Computed values

Ta2O5 (Pmmn), (100) facet, thickness t = 3.8 Å by HSE06@PBE => calculated min. direct gap 4.913 eV; vs expt.: bulk Ta2O5 (Amm2): band gap 4.0 eV (powder, diffuse reflectance)
MnP-type IrSi, (100) facet, thickness t = 5.5 Å by rev-vdW-DF2 => work function 5.41 eV; vs expt.: IrSi (Pnma): work function 5.08 eV (photoemission in UHV)
Al2CuS4, aluminum-site tin (Sn(Al)) (4-fold site) in a sheet, 1 of 8 replaced by rSCAN => density of states within about 0.4 eV of the Fermi energy 0.345 states/eV per atom
Nb3CN2 (P-6m2), neutral nitrogen interstitial (N(i)), 24-atom simulation cell by DFT-PBE => maximum atomic displacement in the host lattice 0.427 Å
SnTiZr2N4Cl4 (Fmm2), neutral zirconium interstitial (Zr(i)), vs. pure elements, 36 atoms/cell by optB88-vdW (remark: doubtful: it includes the strain energy of another functional's geometry) => formation energy -2.28 eV
WC-type MoP by DFT-PBEsol => mean atomic volume 14.1 A^3/atom; vs expt.: volume 14.35 Å³/atom (diffraction)
Si7C (P-43m) by DFT-PBEsol => mean atomic volume 17.2 A^3/atom
MnS (R-3m), manganese-site iron (Fe(Mn)), 1 of 14 replaced by PBE+rVV10L+U => cell spin magnetic moment 1 μB, maximum atom-resolved spin moment 4.522 μB
Au2PbP2 (Cmcm) by DFT (LDA) => density of states within about 0.4 eV of the Fermi energy 0.311 states/eV per atom
pyrite-type CdSe2 (Pa-3), (001) facet, thickness t = 10.1 Å by DFT-PBE => CBM depth below vacuum 4.33 eV
PbMgO3 (R3c), (11-20) facet, thickness t = 10.8 Å by rev-vdW-DF2 => CBM depth below vacuum 6.32 eV
O3-type CoNaO2, neutral lithium interstitial defect (Li(i)), 28-atom simulation cell by DFT-PBEsol (remark: doubtful: the moment doesn't fit the electron count, so bands are partly filled on this k-mesh) => cell spin magnetic moment 0.812 μB, maximum atom-resolved spin moment 0.154 μB
zinc-blende GaP (F-43m) by PET-MAD-S 1.6 (machine-learned potential) => GH 49.65 GPa, Young's modulus (Voigt–Reuss–Hill average) 122.8 GPa, c11 122.8 GPa, c12 55.46 GPa, c44 64.45 GPa, νH 0.237; vs expt.: shear modulus 56 GPa (polycrystal, 298 K), Young's modulus 142.9 GPa (zincblende, isotropic polycrystal average), C11 140 GPa, C12 62 GPa (zincblende, 300 K), C44 70.5 GPa (single crystal, 298 K), Poisson's ratio 0.31 (single crystal)
Zn2BaP2 (I4/mmm), (100) facet, thickness t = 5.9 Å by r2SCAN+SOC (remark: doubtful: it includes the strain energy of another functional's geometry) => surface energy σ 0.98 J m⁻²
AgHF2 (R-3m), (11-20) facet, thickness t = 3.7 Å by DFT (LDA) => IP 6.73 eV
Pb2SSe (R-3m), (11-20) facet, thickness t = 6.4 Å by SevenNet-0 (machine-learned potential) => surface energy σ 0.45 J m⁻²